Calculated properties

tetragonal PbZn4SSe4 (I-4m2, #119) by GAM → calculated minimum direct band gap 1.306 eV
monoclinic RbLiAg2Se2 (C2/m, #12) by DFT-r2SCAN → calculated minimum direct band gap 2.575 eV
Pb5CdSeTe5 (P3m1), -1.6% biaxial strain in the (0001) plane by HSE03 → calculated minimum direct band gap 1.026 eV
monoclinic ordered In0.75Ga0.25S (Cm, #8), -1% isotropic strain within the (100) plane by TPSSh → calculated minimum direct band gap 1.790 eV
orthorhombic Rb2Pt3S4 (Fmmm, #69), biaxially strained by -3% in the (001) plane, cell otherwise fixed by HSE06@PBE → calculated minimum direct band gap 2.416 eV
rhombohedral BaAl2PbO6 (R-3, #148) by DFT-HSE06 → calculated minimum direct band gap 4.556 eV, hole effective mass m_h* harmonically averaged over directions 1.508 m_0
triclinic C3Br6 (P-1, #2) by SOGGA → calculated minimum direct band gap 2.290 eV
monoclinic AgSeO3 (P21/m, #11), at the lattice parameters of AgTeO3 by DFT-HSE06 → calculated minimum direct band gap 1.727 eV
S (Pnnm), +3% biaxial strain in the (001) plane by HSE06+D3(BJ) → calculated minimum direct band gap 3.494 eV
NOFCl2 (P21/c) by vdW-DF-C09 → calculated minimum direct band gap 1.892 eV
spinel silicon nitride, biaxially strained by +3% in the (111) plane, cell otherwise fixed by GFN1-xTB (tight binding) → calculated minimum direct band gap 3.789 eV [lab value: unstrained Si3N4 (Fd-3m): band gap = 5.05 eV]
monoclinic PbCuSbTe3 (P21/m, #11) by WC (remark: doubtful: the gap is so narrow that the bands may be crossed or inverted) → calculated minimum direct band gap 0.573 eV
W2HfS5Te (Cm) by rev-vdW-DF2 → calculated minimum direct band gap 0.312 eV
trigonal Hg3ZnS2Se2 (P3m1, #156) by r2SCAN0 → calculated minimum direct band gap 1.254 eV
MgAg2SiOSe3 (Cm) by DFT-HSE06 → calculated minimum direct band gap 1.348 eV
monoclinic BaAsTe2F (C2/m, #12) by HSE06+D3(BJ) → calculated minimum direct band gap 0.396 eV, hole effective mass m_h* harmonically averaged over directions 0.066 m_0
monoclinic Ga5InN6 (P2/m, #10), at the lattice parameters of Sc5InN6 by HSEsol (remark: doubtful: a control may not isolate what it is meant to, or may not be quite as described) → calculated minimum direct band gap 1.258 eV
Al4Se4BrClI2 (P1), on the lattice of Al4Te4BrClI2 by B3LYP → calculated minimum direct band gap 3.190 eV
tetragonal CsMg4SbAs2 (P4/mmm, #123) by DFT-HSE06 → calculated minimum direct band gap 1.598 eV, Voigt–Reuss–Hill shear modulus 14.92 GPa, Hill-averaged Young's modulus 37.58 GPa, c11 73.03 GPa, c12 11.16 GPa, c13 9.76 GPa
rhombohedral SnSb2Te4 (R-3m, #166), at 3 gigapascals by rSCAN (remark: doubtful: the gap is so narrow that the bands may be crossed or inverted) → calculated minimum direct band gap 0.038 eV
tetragonal Tl2NbO3F (I4mm, #107), uniaxially strained by -1% along [100] by M06-2X → calculated minimum direct band gap 6.427 eV
AlN (Fm-3m), -1.5% uniaxial strain along [001] by r2SCANh → calculated minimum direct band gap 7.459 eV [lab value: AlN (F-43m): smallest direct gap = 5.93 eV (film, spectroscopic ellipsometry)]
orthorhombic carbon ditelluride (Pbcn, #60), at 0.5 gigapascals by GW (G₀W₀@r2SCAN) → calculated minimum direct band gap 1.910 eV
PbLaAlS4 (P21/m), on the lattice of BaLaAlS4 by DFT-HSE06 → calculated minimum direct band gap 3.291 eV
Sn7S5SeTe (R3m), on the lattice of Pb7S5SeTe by DFT-HSE06 → calculated minimum direct band gap 0.537 eV
monoclinic In3AlP3As (Cm, #8), -1.2% isotropic strain within the (010) plane by DFT-PBEsol → calculated minimum direct band gap 0.929 eV
wurtzite-stannite Ag2HgSnSe4, uniaxial ε_[001] = +2%, ε_⊥ = 0 by DFT-HSE06 → calculated minimum direct band gap 0.441 eV
tetragonal AgHgPS4 (I-4, #82), at the lattice parameters of NaHgPS4 by BEEF-vdW → calculated minimum direct band gap 1.502 eV [lab value: unstrained AgHgPS4 (Pc): band gap = 2.63 eV (optical band gap)]
tetragonal CdZnGeSe4 (I-4, #82), biaxially strained by -4.5% in the (001) plane, cell otherwise fixed by DFT-HSE06 → calculated minimum direct band gap 1.992 eV, strain energy E_s 37.75 meV/atom, mean in-plane stress (negative in compression) -5.766 GPa
hexagonal La3CuSnS7 (P63, #173) by sX-LDA → calculated minimum direct band gap 2.809 eV
ordered SnS0.5Se1.5, nanosheet by DFT-r2SCAN → calculated minimum direct band gap 1.288 eV
monoclinic C24H14N2O2Se2 (P21/c, #14) by DFT (LDA) → calculated minimum direct band gap 0.724 eV